According to DFT-HSE06, ullmannite-type IrSbSe has a computed smallest direct gap of 2.06 eV.
At the DFT-HSE06 level, NbKB<sub>2</sub>O<sub>6</sub> in Pmn2<sub>1</sub>, No. 31 shows a computed smallest direct gap of 5.26 eV and a calculated density of 3.01 g/cc.
According to PBE0, cesium hexafluorobismuthate in P3m1, No. 156 has a computed smallest direct gap of 6.62 eV, a calculated density of 3.83 g/cc and an E<sub>hull</sub> (compound itself excluded from the hull) of 12 meV/atom.
At the DFT-HSE06 level, tin monoselenide in P4/nmm, No. 129 shows a computed smallest direct gap of 0.37 eV. In experiments on SnSe (orthorhombic (GeS-type, Pnma)), the smallest direct gap is 1.07 eV (single crystal, 20 K, photoreflectance).
According to DFT-HSE06, Li6Mg4O7 in R-3m has a computed smallest direct gap of 6.69 eV.
At the DFT-r2SCAN level, P<sub>2</sub>TeO<sub>7</sub> in P2<sub>1</sub>, No. 4 shows a computed smallest direct gap of 4.91 eV.
At the DFT-HSE06 level, AgGaAl2O5 in P3m1 shows a computed smallest direct gap of 4.41 eV, a calculated density of 5.55 g/cc and an E<sub>hull</sub> (compound itself excluded from the hull) of 55 meV/atom.
At the DFT-r2SCAN level, KMgNiF<sub>7</sub> (potassium magnesium nickel fluoride) in P-1, No. 2 shows a computed smallest direct gap of 1.97 eV.
According to DFT-r2SCAN, CsNiF<sub>4</sub> (cesium nickel fluoride) in Pbam, No. 55 has a computed smallest direct gap of 1.18 eV.
According to DFT-HSE06, CsCd<sub>4</sub>Sb<sub>3</sub> (cesium cadmium antimonide) in P4/mmm, No. 123 has a computed smallest direct gap of 0.08 eV.
At the DFT-HSE06 level, RbFeF<sub>3</sub> (rubidium iron fluoride) in I4/mcm, No. 140 shows a computed smallest direct gap of 4.21 eV.
At the DFT-r2SCAN level, PbBi<sub>2</sub>TiO<sub>6</sub> (lead bismuth titanium oxide) in Cmc2<sub>1</sub>, No. 36 shows a computed smallest direct gap of 3.01 eV.
At the DFT-HSE06 level, BeRbSbF<sub>6</sub> in P2<sub>1</sub>, No. 4 shows a computed smallest direct gap of 7.02 eV.
At the DFT-HSE06 level, LaKGeS<sub>4</sub> in P2<sub>1</sub>, No. 4 shows a computed smallest direct gap of 3.51 eV. When LaKGeS4 (P21) is measured, the band gap is 3.4 eV (monoclinic).
According to DFT-HSE06, RbYbLuF<sub>6</sub> (rubidium ytterbium lutetium fluoride) in P3m1, No. 156 has a computed smallest direct gap of 1.87 eV.
According to DFT-HSE06, magnesium aluminum hydride in P-3m1, No. 164 has a computed smallest direct gap of 6.03 eV.